DFT results

crystal	symmetry	case	theory	remark	result	experiment
(110)-oriented cubic magnesium germanide surface	-	6.7 Å thick film	DFT (r2SCAN)	-	VBM depth below vacuum 4.11 eV	-
Fe₂CoGa	P4/mmm, No. 123	neutral nitrogen in an interstitial position, 32 atoms per supercell, pure elements as reference	r²SCAN+rVV10	-	formation energy 0.66 eV	-
europium(II) iodide (EuI₂)	Pnma, No. 62	(001) slab, 8.2 Å thick film	DFT (r2SCAN)	-	E_vac − E_CBM 3.11 eV	-
Li₄Ba₂Cd₄Si₃Ge	Cm, No. 8	-	DFT (PBEsol)	-	volume per atom 21.6 A^3/atom	-
CrTi2TaN4	P2/m	-	DFT (r2SCAN)	-	density of states N(E) averaged over approximately EF ± 0.4 eV 0.472 states/eV per atom; spin polarization ratio near the Fermi energy 13.82 %; maximum local spin moment 2.525 Bohr magnetons	-
Fe7Co	Fmmm	-	PET-OMat-S (machine-learned potential)	-	min. optical phonon freq. at Γ (imag. as negative) 148.3 1/cm	-
CeMo2CSi2	P4/mmm	-	HSE03	-	density of states N(E) averaged over approximately EF ± 0.4 eV 0.683 states/eV per atom	-
In₅GaAs₆	P3m1, No. 156	neutral arsenic vacancy (site 3 of 6), 36 atoms per supercell, pure elements as reference	DFT (PBEsol)	-	formation energy 2.27 eV	-
PdAu4Ag3	I4/mmm	(100) surface, 4.0 Å film	hybrid DFT (HSE06)	-	calculated band-gap energy 0.00 eV	-
(100)-oriented YMoO₃ surface	Pnma, No. 62	8.8 Å thick film	HSE12s	not the ground state	E_vac − E_CBM 2.61 eV	-
Ca₂RhPt₃	R3̄m, No. 166	neutral oxygen in an interstitial position, 24 atoms per supercell, pure elements as reference	DFT (r2SCAN)	-	formation energy -0.75 eV	-
Cu₃In	P6₃/mmc, No. 194	magnesium substitutional on indium, 1 of 6 replaced	DFT (r2SCAN)	-	substitution energy E_sub -0.12 eV	-
ordered In₀.₅Ga₀.₅Te	-	zinc substitutional on indium in a sheet, 1 of 9 replaced	DFT (PBEsol)	doubtful	work function Φ 5.22 eV	-
(112̄0)-oriented CuIrS₂ surface	R3̄m, No. 166	7.1 Å thick film	rev-vdW-DF2	doubtful: it includes the strain energy of another functional's geometry	γ_surf 1.15 J/m²	-
WSSe	Pnnm, No. 58	-	sX-LDA	-	calculated Eg (direct) 1.573 eV	WSSe (alloy, P63/mmc): optical gap = 1.77 eV (1 layer, micro-photoluminescence peak)
ordered Sn₀.₂₅Ge₀.₇₅O₂	P2/m, No. 10	nitrogen substitutional on oxygen (site 3 of 4), 1 of 32 replaced	r²SCAN+D3(BJ)-ATM	-	total magnetic moment per cell 1 Bohr magnetons; maximum local spin moment 0.735 Bohr magnetons	-
GaAlSeS	P3m1, No. 156	neutral sulfur vacancy, calculated in a cell of 36 atoms	DD-r²SCANH+SOC	-	calculated max. energy gap near EF 1.744 eV; calculated energy gap between occupied and unoccupied states 1.744 eV	-
(110)-oriented Au₂AgZn surface	P4/mmm, No. 123	8.3 Å thick film	HSE12s	-	work function Φ 4.48 eV	-
(001)-oriented Zr₃Al₂O surface	P4₁32, No. 213	7.3 Å thick film	DFT-LDA	-	work function Φ 3.77 eV	-
PdNi₂B	Cmcm, No. 63	-	optB88-vdW	-	density of states N(E) averaged over approximately EF ± 0.2 eV 0.617 states/eV per atom	-
Hf₈InGaAl₂N₄	Imm2, No. 44	-	PET-MAD-S 1.6 (machine-learned potential)	-	polycrystalline transverse sound velocity 3.056 km/s; ΘD (elastic) 399.2 K	-
Cs2BaI4	C2/m	(100) surface, 13.4 Å film	HSE12	-	E_vac − E_CBM 1.43 eV	-
(001)-oriented Mg₆Sn₅Bi surface	Immm, No. 71	7.2 Å thick film	DFT (PBEsol)	-	work function Φ 4.02 eV	-
NiPt	P2/m, No. 10	-	BEEF-vdW	-	density of states N(E) averaged over approximately EF ± 0.4 eV 1.414 states/eV per atom; spin polarization ratio near the Fermi energy -46.86 %; maximum local spin moment 0.765 Bohr magnetons	Ni0.5Pt0.5 (alloy, Fm-3m): ordered moment = 0.28 μB (for Ni, magnetic diffuse neutron scattering)
Sn₃Ge₇Si₂	C2, No. 5	neutral germanium vacancy (site 3 of 6), calculated in a cell of 36 atoms	HSE12s	-	density of states N(E) averaged over approximately EF ± 0.4 eV 0.147 states/eV per atom	-
BaCaMnTe3	Cmcm	-	hybrid DFT (HSE06)	not the ground state	lattice parameter along the a axis 4.595 angstrom; unit cell dimension b 15.22 angstrom; unit cell dimension c 11.83 angstrom	-
ordered Ge₀.₁₈₇₅Si₀.₈₁₂₅	Pmm2, No. 25	neutral silicon-on-germanium antisite (site 3 of 3), calculated in a cell of 32 atoms	hybrid DFT (HSE06)	-	calculated max. energy gap near EF 1.029 eV; calculated energy gap between occupied and unoccupied states 1.029 eV	-
Ti₅Sn₄	P6₃/mcm, No. 193	neutral tin vacancy (9-fold site), Ti-rich limit, 36-atom supercell	DFT (r2SCAN)	-	formation energy 2.77 eV	-
Mn₂CoAl₃	P4/mmm, No. 123	tin substitutional on aluminum (12-fold site), 1 of 12 replaced	DFT-LDA	doubtful: it includes the strain energy of another functional's geometry	substitution energy E_sub 1.30 eV	-
Ca2GaAl2	C2/m	neutral Ga-on-Al antisite (9-fold site), 30-atom cell, from the pure elements	SevenNet-0 (machine-learned potential)	-	formation energy -0.54 eV	-
Cs4Cl3Br	Cmmm	Se substituting for Cl (site 2 of 2), 1 in 12	DFT (r2SCAN)	-	total magnetic moment per cell 1 Bohr magnetons; maximum local spin moment 0.870 Bohr magnetons	-
TiV₅Sb₂	P4̄m2, No. 115	neutral hydrogen in an interstitial position, calculated in a cell of 32 atoms	HSEsol	-	density of states N(E) averaged over approximately EF ± 0.4 eV 0.547 states/eV per atom	-